## SrGaSiH (space group P3m1), +3.6% biaxial strain in the (0001) plane
HSE06@PBE results
calculated smallest direct gap: 0.983 eV

## CdTe, pressurized to 3 GPa
GGA-PBE results
calculated smallest direct gap: 0.790 eV
measured: CdTe (zincblende, F-43m) at ambient pressure: band gap = 1.56 eV (300 K)

## cubic BAs (space group F-43m), at 12 GPa
HSE06@PBE results
calculated smallest direct gap: 4.199 eV
measured: BAs (zinc blende, F-43m) at ambient pressure: smallest direct gap = 4.12 eV (300 K, spectroscopic ellipsometry)

## AlAs
GW (G0W0@PBEsol) results
calculated smallest direct gap: 2.885 eV
measured: smallest direct gap = 3.14 eV (zincblende, 300 K, transmission)

## AlN
GW (G0W0@PBE) results
calculated smallest direct gap: 5.651 eV
measured: band gap = 6.3 eV (direct)

## MgZnO2 (space group R-3m), [1-100] axis strained uniaxially by +0.8%
GGA-PBEsol results
calculated smallest direct gap: 2.881 eV
measured: MgZnO2 (alloy, P63mc): band gap = 4.5 eV (film)

## NaCl-type BaS
GW (G0W0@PBE) results
calculated smallest direct gap: 3.530 eV
measured: smallest direct gap = 3.94 eV (NaCl type, single crystal, 2 K, direct gap at X point)

## pyrite-type MgTe2
LAK results
calculated smallest direct gap: 1.681 eV

## BeZnSeTe (space group P3m1), -1% (0001) biaxial strain
HSE06+D3(BJ) results
calculated smallest direct gap: 2.460 eV

## LiI (space group P6_3mc)
HSE06@PBE results
calculated smallest direct gap: 5.310 eV
measured: LiI (P63mc): optical gap = 6.12 eV (film, exciton spectrum)

## NaNCO (space group R3m), -1% (0001) biaxial strain
HSE06@PBE results
calculated smallest direct gap: 6.146 eV

## Al3P2Sb (space group P3m1), on the lattice of Al3P2As
GGA-PBE results
remark: doubtful: the gap is so narrow that the bands may be crossed or inverted
calculated smallest direct gap: 0.872 eV

## Al3PSb2 (space group I-4m2)
GGA-PBE results
calculated smallest direct gap: 0.814 eV

## zinc-blende AlP (space group F-43m)
GW (G0W0@PBEsol) results
calculated smallest direct gap: 4.143 eV
measured: smallest direct gap = 3.6 eV (298 K)

## wurtzite CdS (space group P63mc)
GGA-PBE results
calculated smallest direct gap: 1.086 eV
measured: band gap = 2.4 eV (295 K)

## BeZnS2 (space group P-4m2), -3.6% strain along [100], no Poisson relaxation
GGA-PBE results
calculated smallest direct gap: 2.958 eV

## zinc-blende ZnS, [111] axis strained uniaxially by -0.5%
HSE06@PBE results
calculated smallest direct gap: 3.388 eV
measured: unstrained ZnS (sphalerite, F-43m): band gap = 3.6 eV (at Γ)

## GaAlO3 (space group R3m), -0.5% (0001) biaxial strain
LDA results
remark: doubtful: it relaxed to a cell whose proportions differ from the given one's by over 8%
calculated smallest direct gap: 2.950 eV
measured: GaAlO3 (alloy, R-3c): band gap = 6.45 eV (film, XPS energy-loss onset)

## MgZn2O3 (space group I4/mmm), -2.25% uniaxial strain along [001], other dimensions held
HSE results
calculated smallest direct gap: 4.672 eV
measured: MgZn2O3 (alloy, P63mc): band gap = 3.99 eV (film, optical transmission)

## wurtzite GeC (space group P6_3mc), pressurized to 3 GPa
HSE results
calculated smallest direct gap: 4.082 eV

## Al2PSb (space group P-4m2), +2.4% strain along [110], no Poisson relaxation
GLLB-SC results
calculated smallest direct gap: 1.311 eV

## NaBiTe2 (space group R-3m)
LAK results
calculated smallest direct gap: 1.844 eV

## AlB3N4 (space group P-43m), under +2.25% shear between [110] and [001]
GW (G0W0@PBE) results
calculated smallest direct gap: 4.992 eV

## PbCN2 (space group R-3m)
PBE0@PBE results
calculated smallest direct gap: 3.683 eV